Simulation summary

When NaN3 (I4/mcm) is calculated with r²SCAN, the theoretical minimum direct energy gap is 4.14 eV.

In experiments on MgAg (Pm-3m), the resistivity is 4.873 μΩ cm. When CsCl-type MgAg is calculated with r²SCAN, the intrinsic resistivity at 300 K is 3.7 uOhm cm.

We ran r2SCAN+rVV10 on Na2HgSn intermetallic (Cmcm) and found that its volume per atom is 27.7 Å3/atom.

We ran PBEsol on BiSbO3 (P21/c) and found that its ΔEf is -1.29 eV per atom.

When Be2HfF8 (I-4) is calculated with DD-r2SCANH with spin-orbit coupling, the theoretical electronic band gap is 12.45 eV.

We ran r²SCAN on niobium chromium carbide (Nb3Cr3C) (Fd-3m) and found that its volume per atom is 13.6 Å3/atom.

When Li2TmTl5 (P4/mmm) is calculated with r²SCAN (remark: 4f moments left out), the magnetization M is 0.00 μB per atom.

When SbPO4 (P21/m) is calculated with HSE06, the static dielectric constant is 13.3.

We ran r2SCAN+rVV10 on mercury tin chloride (Hg2SnCl6) (C2/m) and found that its volume per atom is 29.2 Å3/atom.

We ran r2SCAN+rVV10, for one domain at 0 K on InPS4 (I-4) and found that its magnitude of the longitudinal piezoelectric coefficient d33 along c is 0.0 pC/N.

We ran a learned potential, at 300 K with vibrations, on a structure that the potential relaxed and DFT didn't on CuAl2SiP4 (I-42m) and found that its V(300 K) from an ML potential including phonons is 19.13 Å3/atom.

We ran r²SCAN on spinel CuRh2S4 (Fd-3m) and found that its logarithmic moment ω_log of the Eliashberg spectral function at the r2SCAN level is 16.0 meV, its λL (clean limit) is 133 nm, its clean-limit coherence length (r2SCAN) is 48 nm, its relative spread of the superconducting gap Δk across the Fermi surface in r2SCAN is 28 % and its r2SCAN-calculated λ × mean-squared phonon energy is 324 meV².

When AgCrTe2 (R3m) is calculated with r2SCAN+rVV10, the D_calc is 6.67 g/cm3, the energy relative to the most stable decomposition products is 39 meV per atom and the energy of cohesion is 3.26 eV per atom.

In experiments on CsNbWO6 (alloy, Fd-3m), the band gap is 3.5 eV (diffuse reflectance). We ran HSE06 on CsNbWO6 (Imma) and found that its theoretical electronic band gap is 4.15 eV.

We ran r²SCAN on ScZr3Ni2 intermetallic (Fmm2) and found that its width of the photon-energy range with indefinite permittivity is 0.00 eV, its C* value in CIELAB colour space is 4, its perceptual lightness L* is 81, its CIELAB a* is 2, its b* value is 4 and its minimum ħω_p over polarizations is 2.55 eV.

When Cd3Ti4S8Cl6 (C2/m) is calculated with HSE06, the theoretical electronic band gap is 1.36 eV.

When Pd2TeCl2 (Ibam) is calculated with PBE, the volume per atom is 29.1 Å3/atom.

When AlAsO4 (Cmmm) (compare: structure) is calculated with LDA against the same structure, the E − E_ref (LDA, ref: lower-energy structure in the trial report) is -101 meV per atom.

We ran r²SCAN on BaTiO2F2 (Cc) and found that its theoretical electronic band gap is 3.52 eV.

When β-GaO(OH) (Pmn2_1) is calculated with r2SCAN+D4, the magnetization M is 0.00 μB per atom.

When PdSiSe (P2_13) is calculated with r2SCAN+rVV10, the theoretical electronic band gap is 0.39 eV.

We ran PBEsol on scandium tantalum nitride (Sc3Ta2N6) (C2/m) and found that its intrinsic (phonon-limited) resistivity along the easy transport direction at 300 K is 35.74 uOhm cm, its electrical resistivity anisotropy ratio (max/min) is 1.56, its electron-phonon resistivity at 77 K in the Ziman approximation is 3.97 uOhm cm, its phonon-limited temperature coefficient of resistivity α (300 K) is 0.46 % per K, its electron mean free time in the Drude model at 300 K is 8.4 fs and its PBEsol plasma energy is 3.55 eV.

We ran scattering in proportion to the density of states in r2SCAN with spin-orbit coupling on NdZnSbO (P4/nmm) (temperature: 600) and found that its Seebeck coefficient α (no doping, 600 K, 1/τ ∝ DOS) is -208 μV/K.

When Li2SiS3 (Cmc21) is calculated with r2SCAN+rVV10, the theoretical electronic band gap is 3.43 eV.